{"formula": "Cu3AsSe4", "sg": "Pmm2, #25", "xc": "r2SCAN meta-GGA", "volume [Å³ per atom]": 21.6}
{"formula": "Cd2Hg3Se2S3", "sg": "Cm, #8", "xc": "Stillinger-Weber (force field)", "volume [Å³ per atom]": 26.1}
{"formula": "Ta5Mo", "sg": "Cmmm, #65", "xc": "r2SCAN+rVV10+SOC", "volume [Å³ per atom]": 17.4}
{"formula": "V8Mo3WNi4", "sg": "I4/mmm, #139", "xc": "r2SCAN meta-GGA", "volume [Å³ per atom]": 13.1}
{"formula": "In3Au6BiSb2", "sg": "Cm", "xc": "GGA-PBEsol", "volume [Å³ per atom]": 23.0}
{"formula": "K2TlCl3", "sg": "Immm, #71", "xc": "rVV10+SOC", "volume [Å³ per atom]": 31.1}
{"formula": "KNa2YBrCl5", "sg": "P1, #1", "xc": "HSE06 hybrid DFT", "volume [Å³ per atom]": 29.7}
{"formula": "BaZnO2", "sg": "Cmcm", "xc": "GGA-PBEsol", "volume [Å³ per atom]": 15.1, "experiment": "BaZnO2 (P3121): volume = 16.84 Å³/atom (diffraction)"}
{"formula": "ZnIn2Se2S2", "sg": "Cmm2, #35", "xc": "PET-OMat-S (machine-learned potential)", "volume [Å³ per atom]": 26.5}
{"formula": "ScSeS", "sg": "P21, #4", "xc": "MACE-MPA-0 (machine-learned potential)", "volume [Å³ per atom]": 21.1}
{"formula": "Hf2Zr2V3Fe3W2", "sg": "R3m", "xc": "r2SCAN meta-GGA", "volume [Å³ per atom]": 16.2}
{"formula": "BiInS3", "sg": "Cm, #8", "xc": "r2SCAN+D3(BJ)", "volume [Å³ per atom]": 24.1}
{"formula": "Ag2CdGeS4", "sg": "Pmn21", "xc": "r2SCAN meta-GGA", "volume [Å³ per atom]": 23.0}
{"formula": "Th2S2SeH2", "sg": "R-3m, #166", "xc": "PET-OMat-S+D3(BJ) (machine-learned potential)", "volume [Å³ per atom]": 19.9}
{"formula": "Mn6GeSn", "sg": "Pm-3, #200", "xc": "r2SCAN+rVV10", "volume [Å³ per atom]": 15.7}
{"formula": "In8GaSi", "sg": "P1, #1", "xc": "HSE06 hybrid DFT", "volume [Å³ per atom]": 25.0}